Ga4La3Ru4 [I-43m, cubic] was studied in r²SCAN, where its average Bader volume per La atom equals 23.5 Å³, its average Bader volume per Ru atom equals 20.3 Å³ and its average Bader volume per Ga atom equals 19.1 Å³.
Ga3Sc4Sn [Imm2, orthorhombic] was studied in r²SCAN, where its unscreened intraband plasma energy equals 2.74 eV, its smallest principal value of unscreened ħω_p equals 2.31 eV, its lowest volume plasmon energy E_p equals 14.16 eV, its plasmonic figure of merit −ε′/ε″ at 633 nm equals 0.04, its solar absorptance at zero transmittance equals 49 % and its T_vis of a 10 nm film equals 34 %.
Within HSE06, Rb2CuAuS2 [C2/m] is found to have a calculated minimum vertical gap between the valence and conduction bands of 2.34 eV, a calculated SOC-corrected band gap of 2.22 eV and a calculated minimum vertical band gap in the presence of SOC of 2.25 eV.
Tl2Cu2UTe4 [C2/m] was studied in r2SCAN+rVV10, where its net magnetic moment μ equals 0.0 μ_B/atom.
Within r2SCAN+rVV10, La5Te6 [C2/m] is found to have an average Bader charge of La of 1.59 e and an average Bader charge of Te of -1.33 e.
Within r²SCAN, CHf2Sn [R3m, rhombohedral] is found to have a shear modulus μ of 97.0 GPa, an elastic modulus (E) of 238 GPa, a Poisson's ratio of 0.23, a density of 11.7 g/cm³, a hydrostatic bulk modulus of 146 GPa and a universal elastic anisotropy (A_U) of 0.06. As measured, CHf2Sn (211 MAX phase, P63/mmc) has a Young's modulus of 237 GPa. As measured, CHf2Sn (MAX 211) has a bulk modulus of 169 GPa (anvil cell compression). As measured, CHf2Sn (P63/mmc) has a density of 11.8 g/cm³ (theoretical density from lattice parameters).
Within r²SCAN, Sr5Si3H [I4/mcm] is found to have a net magnetic moment μ of 0.1 μ_B/atom.
Within r2SCAN+U, tetragonal spinel MgMn2O4 is found to have a bulk elastic modulus of 145 GPa. In the lab, MgMn2O4 (tetragonal spinel, I41/amd) shows a bulk modulus of 156 GPa (high-pressure synchrotron powder XRD).
Ca2Ga6La [P6/mmm, hexagonal] was studied in r²SCAN, where its CIELAB lightness L* equals 72, its CIELAB a* equals 5, its CIELAB b* equals 1 and its CIELAB chroma C* equals 5.
C18H12CuN6S4 [P-1, triclinic] was studied in r2SCAN+rVV10, where its V_zz at the Cu nucleus equals 3.47 ×10²¹ V/m², its η of the EFG at Cu equals 0.20, its magnitude of e²qQ/h at the Cu site equals 18.5 MHz and its highest nuclear quadrupole resonance frequency of copper equals 9.30 MHz.
Cu(BF4)F [P4/n] was studied in HSE06, where its magnitude of the largest Cu magnetic moment within atomic spheres equals 0.83 μB.
Within r2SCAN+U, Cl6InNaU [P-31c, trigonal] is found to have a μ_0M_s of 0.080 T.
AcBaPSe [R3m, rhombohedral] was studied in r2SCAN+rVV10, where its E above hull equals 65 meV/atom, its cohesion energy equals 5.08 eV atom⁻¹, its density equals 5.85 g/cm³ and its ΔE_f with SOC equals -2.004 eV atom⁻¹.
Within r2SCAN+rVV10, HSeTeV [R3m, rhombohedral] is found to have a m_e* in the ab plane of 0.77 m₀ and an effective mass of electrons along the crystallographic c axis of 1.0 m₀.
Co8Sc3Zn [R3m, rhombohedral] was studied in r²SCAN, where its worst-axis ρ_0λ equals 19.5 ×10⁻¹⁶ Ω m² and its transport spin polarization equals 49 %.
Na2Ag3OsO6 [C2/m] was studied in r²SCAN, where its E above hull equals 10 meV/atom, its cohesion energy equals 3.97 eV atom⁻¹, its density equals 6.44 g/cm³ and its ΔE_f with SOC equals -0.973 eV atom⁻¹.